DFT results

crystal	space group	system	functional	remark	result	experimental value
MoTe2	P63/mmc	-	HSE06+D3	-	theoretical least direct gap 1.64 eV; theoretical band gap with spin-orbit coupling 1.08 eV; density 8.25 g/cm³; energy above competing phases 29 meV/atom	smallest direct gap = 1.06 eV (spectroscopic ellipsometry), band gap = 1.0 eV (2H), density = 7.7 g/cm³
Gd3SbO7	Cmcm	-	HSE06	-	theoretical band gap 4.63 eV	-
(100)-oriented Hf2Ta4Rh7GeSb5Te surface	P1	-	r2SCAN	-	surface energy 1.56 J/m2	-
VO2(OH)	P21/c	-	r²SCAN+U+rVV10	-	density 3.35 g/cm³; energy above competing phases 24 meV/atom	-
YI3	R-3	-	r²SCAN's bands and phonons, by Fröhlich's formula	-	Fröhlich coupling α of the more strongly coupled carrier, with r2SCAN's phonons 3.2	-
(100)-oriented AlP surface	Pbca	against: water	HSE06, as a correction to r²SCAN+rVV10	-	ionisation energy by HSE06 6.08 eV; electron affinity by HSE06 3.34 eV	-
PbBiCuO2Te	P4/nmm	orbitals: Bi Cu O Pb Te	r²SCAN+rVV10	-	theoretical excess of a free layer's least direct gap over its band gap 0.36 eV; depth of a free layer's highest filled level below the vacuum's 2.41 eV; step in the vacuum level across a free layer 0.00 eV; theoretical excess of a free layer's band gap over the crystal's 0.46 eV; net moment of a free layer 0 μB per nm²	-
HfW2O8	P213	-	HSE06	-	theoretical least direct gap 5.59 eV; density 5.80 g/cm³; energy above competing phases 5 meV/atom	-
CuTiRuO6	Pc	-	r2SCAN	-	shear modulus 90 GPa; Young's modulus 233 GPa	-
Rb2Cu2ZrTe4	C222	(010) surface	r²SCAN+rVV10	may be polar	surface energy 0.77 J/m2	-
FeNi2Zn	Fm-3m	-	r2SCAN	-	density 8.60 g/cm³; energy above competing phases 47 meV/atom; cohesive energy 3.99 eV/atom; states at Fermi level 0.97 per eV per atom	-
Li2Mo3S4	R-3	-	HSE06	-	theoretical band gap 2.21 eV	-
Na3Al2V3O12	Ia-3d	-	r2SCAN	-	formation energy -2.72 eV/atom	-
(130)-oriented KLiSc2Te4 surface	Cmcm	-	r²SCAN+rVV10	-	ionization energy 4.80 eV	-
Li5InTe3	P-3m1	-	r²SCAN+rVV10	-	formation energy -1.00 eV/atom	-
CdAl4As2Se4	C222	-	r²SCAN+rVV10	-	volume 24.5 Å³/atom	-
CsTb7Ni4Cu12Si14Sb2	P4/mmm	-	r2SCAN	-	volume 16.9 Å³/atom	-
(010)-oriented Sc5HfN5 surface	C2/m	-	r²SCAN+rVV10	-	surface energy 1.60 J/m2	-
(111)-oriented RbBa2Pt8 surface	Cm	-	r2SCAN	-	surface energy 1.03 J/m2	-
Cu3VTe3Se	R3m	-	r²SCAN+rVV10	-	shear modulus 23 GPa; Young's modulus 58 GPa	-
(2-1-16)-oriented W12Te2Se11S11 surface	P31m	-	r²SCAN+D4	may be polar	surface energy 1.16 J/m2	-
Ca4Al2Sb2Se3	R-3m	-	r²SCANh	-	formation energy -1.54 eV/atom	-
Sc5Ti4N7	C2/m	-	r2SCAN	-	density 4.49 g/cm³; energy above competing phases 30 meV/atom; cohesive energy 6.40 eV/atom; states at Fermi level 0.28 per eV per atom	-
La2BeB7	P4bm	-	r2SCAN	-	net magnetic moment 0.00 μB/atom	-